crystal	symmetry	case	expt.	theory	remark	volume [A^3/atom]
Cu2YGe2	I4/mmm, tetragonal	-	-	DFT (PBEsol)	-	16
D022 Ni3V	I4/mmm, tetragonal	-	volume 11.31 Å³/atom (diffraction)	PET-OMAD-S (machine-learned potential)	-	11
GaTaTiC	P-3m1, trigonal	+1.5% biaxial strain in the (0001) plane	-	HSE06 hybrid DFT	-	14
Ca2SnSe2S	Imm2	+0.75% biaxial strain in the (001) plane	-	MACE-MPA-0 (machine-learned potential)	-	27
V6AgNi	Pm-3	-	-	r2SCAN meta-GGA	-	13
Mo3Ti3Ge2Si	P-62m, hexagonal	-	-	r2SCAN+SOC	-	15
YSbO3	R3m, rhombohedral	-	-	WC	-	17
Al2In3P2As3	R3m, rhombohedral	+1% biaxial strain in the (0001) plane	-	DFT (PBEsol)	-	25
AlNb3C	Pm-3m, cubic	-	-	N12	-	15
GaAg3Ba2	Pmm2, orthorhombic	-	-	HSE06 hybrid DFT	-	30
MoCs2OF5	I4mm, tetragonal	-	-	DFT (PBEsol)	doubtful: two programs disagree under PBEsol	21
ZnHg3S4	R3m, rhombohedral	-	-	vdW-DF3-opt2	-	24
SrCaI3Br	C2/m	-	-	HSE06+D3	-	43
IrMoV2	Fm-3m, cubic	-	-	r2SCAN+SOC	-	14
TiMg2O4	C2/m, monoclinic	-	-	Hartree-Fock+SOC	-	11
MoW2C3	Cm, monoclinic	-	-	PET-OMat-S (machine-learned potential)	-	11
Zn5S2SeTe2	Cm, monoclinic	+2% biaxial strain in the (001) plane	-	HSE06 hybrid DFT	-	24
Cd4Mg2Se3STe2	P1, triclinic	-	-	DFT (PBEsol)	-	29
Zn4TeSe3	Pm-3m, cubic	-	-	AM05	-	19
La3H2FCl6	Cm, monoclinic	-	-	rVV10	-	23
Ga3InAsSb3	P3m1, trigonal	-	-	DFT (PBEsol)	-	29
AlCuIrZr	F-43m, cubic	-	-	DFT-LDA	-	15
ZnMgLi2Sb2	P-4m2, tetragonal	-	-	DFT-LDA	-	21
SnBePbMgTe4	P2/m, monoclinic	-	-	r2SCAN meta-GGA	-	28